beta′-MgAg was studied in DFT (r2SCAN), where its volume equals 17.9 Å³/atom. As measured, it has a volume of 18.00 Å³/atom (diffraction).
rutile-type SiO2 (at a pressure of 2.5 GPa) was studied in rVV10, where its volume equals 8.1 Å³/atom. As measured, SiO2 (P42/mnm) at ambient pressure has a volume of 7.77 Å³/atom (300 K, diffraction).
Within DFT (LDA), Sn2CO (R-3m) is found to have a volume of 14.2 Å³/atom.
Within PET-OMAD-S (machine-learned potential), WReO6 (Pmma) (+2% uniaxial strain along [100]) is found to have a volume of 13.6 Å³/atom.